Compound; Symmetry; System; measured; Functional; Remark; Result
Mo4NiGaS8; F-43m; -; -; DFT-PBEsol; -; "Poisson's ratio (Hill average) 0.368; longitudinal speed of sound in a polycrystal 5.986 km/s; transverse speed of sound in a polycrystal 2.731 km/s; elastic Debye temperature 357.2 K"
MgHgSeTe; Pmm2; -; -; DFT-PBEsol; -; formation energy -0.57 eV per atom
PbBiPO6; P312, no. 149; keeping the BaBiPO6 lattice; -; WC; -; calculated band gap 1.05 eV
epsilon-FeSi; -; uniaxial [110] strain of -1.5%; unstrained FeSi (cubic FeSi (B20), P213): smallest direct gap = 0.07 eV (single crystal, 7 K, spectroscopic ellipsometry); hybrid DFT (HSE06); -; "calculated smallest direct gap 1.512 eV; energy relative to the unstrained cell 3.578 meV/atom; uniaxial stress, positive in tension -7.182 GPa"
Cu3AgNb4O12; P1; -; -; DFT (r2SCAN); -; volume 11.3 Å³ per atom
Sc6Mn3AlGa2C3; C2/m, no. 12; uniaxial [100] strain of -1.6%; -; DFT-PBEsol; -; calculated band gap 0.00 eV
CoAgBi6; R-3, no. 148; keeping the CoAgSn6 lattice; -; HISS+SOC; -; calculated band gap 0.00 eV
Ti4ZnSiC2; P-6m2, no. 187; -; -; DFT (r2SCAN); -; "density 4.832 g/cm³; mean distance to the nearest neighbour 2.270 Å; lattice constant a 3.048 Å; lattice constant c 13.20 Å; mean distance from the Zn site to its 12 nearest neighbours 2.949 Å"
CsO3I; R3m, no. 160; -; "a = 6.605, c = 8.087 Å (296 K, diffraction); CsO3I (phase not stated): density = 4.85 g/cm³ (298 K)"; DFT (r2SCAN); -; "density 4.994 g/cm³; lattice constant a 6.620 Å; mean distance from the Cs site to its 12 nearest neighbours 3.341 Å"
YLu2Au3; P4/mmm, no. 123; -; -; DFT-PBEsol; -; formation energy -0.89 eV per atom
C10H8Br2F2N2Pd; P-1, no. 2; at 0.5 GPa; -; rVV10; doubtful; electron effective mass 1.88 electron masses
LuNbS4; C2/c, no. 15; -; -; DFT (r2SCAN); -; electron effective mass 0.40 electron masses
Pb2NbO4; I4/mmm, no. 139; -; -; LAK; -; volume 15.7 Å³ per atom
Li3PSSe3; Cm, no. 8; -; -; PET-OMAD-S (machine-learned potential); without LO-TO splitting; highest zone-center phonon 509 cm⁻¹
cubic PbHfO3; Pm-3m, no. 221; -; PbHfO3 (Pbam): volume = 13.97 Å³/atom (diffraction); DFT-PBEsol; -; volume 14.0 Å³ per atom
Y4SiSe3; I4/mmm, no. 139; -; -; PET-OMat-S (machine-learned potential); without LO-TO splitting; highest zone-center phonon 312 cm⁻¹
BaNiO3; P63mc; -; -; hybrid DFT (HSE06); -; calculated band gap 3.06 eV
ZrW2MoSi4; C2/m; -; -; MACE-MPA-0 (machine-learned potential); doubtful: it relaxed to a cell whose proportions differ from the given one's by over 8%; formation energy -0.05 eV per atom
Sc4InSeS2; P2/m; -; -; DFT-PBEsol; -; formation energy -1.46 eV per atom
PtLi8; I4/mmm; -; -; DFT (LDA); -; calculated band gap 0.00 eV
Li3AgCl4; R3m, no. 160; -; -; DFT (r2SCAN); -; formation energy -1.70 eV per atom
Ti4VSn3; I4/mmm, no. 139; -; -; DFT (r2SCAN); -; volume 18.2 Å³ per atom
L12-ordered AgCu3; -; -; -; EAM (force field); without LO-TO splitting; highest zone-center phonon 226 cm⁻¹
LiVIrAl; F-43m; -; -; hybrid DFT (HSE06); -; electron effective mass 0.58 electron masses
KBaAs; F-43m, no. 216; -; -; PET-MAD-S 1.6+D3(BJ) (machine-learned potential); -; formation energy -1.01 eV per atom
MnFe4Co15; P4/mmm; -; -; MEAM (force field); -; "shear modulus (Hill average) 81.35 GPa; Young's modulus (Hill average) 215.8 GPa; elastic constant C11 273.8 GPa; elastic constant C12 175.7 GPa; elastic constant C13 173.4 GPa; elastic constant C33 273.4 GPa"
CoZr4N5; I4/m, no. 87; -; -; LDA (VWN); not the ground state; magnetic moment 0.24 μB per atom
Au4CuZnGa2; P4/mmm, no. 123; -; -; DFT-PBEsol; -; volume 15.6 Å³ per atom
CrPt6In; P4/mmm, no. 123; -; -; OFR2; -; magnetic moment 0.31 μB per atom
TlNa2Bi; Pmmn, no. 59; -; -; DFT (r2SCAN); doubtful: the k-points may have missed a band edge, or a crossing of bands; calculated band gap 0.54 eV
ordered Sc0.25In0.25Al0.5N; C2/m, no. 12; -; -; DFT (r2SCAN); -; bulk modulus 231 GPa
C6H2Br2N2O; P212121, no. 19; at 2 GPa; -; rev-vdW-DF2; doubtful; hole mass (harmonic mean over directions) 7.239 m_e